Computed values

Compound & Symmetry & System & measured & Functional & Average volume per atom [A^3/atom] \\
\hline
rhombohedral Al2 Cu4 Pt1 & R3m, rhombohedral & under uniaxial strain of -1.6% in the [0001] direction & - & DFT-PBE & 13.5 \\
trigonal S1 Se3 Sn1 Zr1 & P3m1, trigonal & - & - & DFT (LDA) & 23.8 \\
cubic antiperovskite Na$_3$OCl & - & biaxial ε$_∥$ = +2%, (111) plane & unstrained Na3OCl (Pm-3m): volume 18.18 Å³/atom (diffraction) & PET-OMAD-S (machine-learned potential) & 18.5 \\
hexagonal Re1 S4 W1 & P$\bar{6}$m2, hexagonal & - & - & rev-vdW-DF2 & 17.8 \\